DFT results

| compound | space group | case | theory | remark | calculated band-gap energy [eV] | lab value |
|---|---|---|---|---|---|---|
| Cs₂F₅Mo | P4/mmm | (001) in-plane biaxial strain of +1.5%, no out-of-plane cell relaxation | HSE | not the ground state | 3.3 | - |
| Cs₂O₈S₂Sn | R3̄m | - | HSE | - | 5.2 | - |
| GaIn₂N₄Sc | P3m1 | - | rev-vdW-DF2 | - | 0.9 | - |
| PtAg2Cu | Cmmm | on the lattice of PtPd2Cu | HSE | - | 0.0 | - |
| Ga2BAs3 | I-4m2 | -1.5% biaxial strain in the (001) plane | HSE12 | - | 1.6 | - |
| Al₂GeIr₂ | P3̄m1 | - | HISS | - | 0.0 | - |
| Ca₄InZn | P4/mmm | - | GGA-PBEsol | - | 0.0 | - |
| NiAs-type NbS | P63/mmc | +2% uniaxial strain along [1-100] | optB88-vdW | - | 0.0 | - |
| Se₄SnZn₂ | I4̄ | P = 6 GPa | HSE | - | 1.9 | - |
| TiV | Imma | - | LAK | - | 0.0 | - |
| orthorhombic GeS | Pnma | +1.6% uniaxial strain along [001], other dimensions held | HSE | - | 1.7 | unstrained GeS (Pnma): band gap 1.59 eV (single crystal, room-temperature absorption) |
| PbTa₂ | I4/mmm | -1.2% (110) biaxial strain | HSE | - | 0.0 | - |
| MoNW | C2/m | - | r²SCAN | - | 0.0 | - |
| ScPt2Zn | I4/mmm | -2.25% uniaxial strain along [100], other dimensions held | GGA-PBEsol | - | 0.0 | - |
| Ba₂CuNRu | P4/mmm | - | vdW-DF-cx | - | 0.0 | - |
| AlCu₂S₃SeTl | P1 | - | GW (G0W0@r²SCAN) | - | 0.5 | - |
| Cd₃SeTe₂ | Cmc2₁ | - | HSE | - | 1.5 | - |
| Cu₃Mg₃S₄Te₂ | P3m1 | - | r²SCAN+SOC | - | 0.0 | - |
| TaMo6 | R-3m | -2% biaxial strain in the (0001) plane | HSE | - | 0.0 | - |
| GeTe2 | P63mc | - | rVV10 | - | 0.0 | GeTe2 (phase not stated): optical gap 0.82 eV (film, annealed at 100 °C, partly crystallised, Tauc plot) |
| TiSn3O8 | C222 | - | PBE0 | - | 5.3 | - |
| MgCdTe2 | Pmn21 | - | RS-DDH | - | 2.5 | - |
| InLa₂Si | Amm2 | - | HSE | - | 0.0 | - |
| Al₂PSb | P4̄m2 | -2% (110) biaxial strain | B3LYP | - | 1.8 | - |